First-principles data

DFT-PBE gives CrLaO3 (R-3c, no. 167) (remark: not the ground state) a largest on-site spin moment of 2.719 μB and a relative energy E_rel (reference: Pm-3m structure) of -63.58 meV atom⁻¹. As measured, CrLaO3 (perovskite, Pnma) has an ordered moment of 2.8 μB (for Cr).
DFT-PBE gives KCoO2 (I-4) (+1.5% biaxial strain in the (001) plane, other dimensions held) a largest on-site spin moment of 2.198 μB, a ΔE vs. the undeformed cell of 2.831 meV atom⁻¹ and an average of the two in-plane principal stresses (tension taken as positive) of 2.119 GPa.
PBEsol0 gives LiFeS2O8 (C2/m) (at 2 GPa) a largest on-site spin moment of 4.276 μB. Experimentally, LiFeS2O8 (P21/c) at ambient pressure has an ordered moment of 4.33 μB (for Fe, 1.85 K, neutron powder diffraction).
DFT-PBE gives a nanosheet of YGdBr6 (+1% biaxial strain in its plane) a largest on-site spin moment of 6.767 μB, a ΔE vs. the undeformed cell of 0.588 meV atom⁻¹ and an average in-plane stress σ2D (+ tensile, − compressive) of 0.192 N/m.